Benchmark for Li2UO4 (Pnma)

Formation energy: calculated: DFT-r2SCAN -2.919 eV/atom | lab: -1968.2 kJ/mol, or -2.9141 eV/atom (formation enthalpy, 298.15 K); -1970 kJ/mol, or -2.917 eV/atom (formation enthalpy, 298.15 K, solution calorimetry)
Volume: calculated: DFT-r2SCAN 11.63 Å³/atom | lab: 11.73 Å³/atom (diffraction)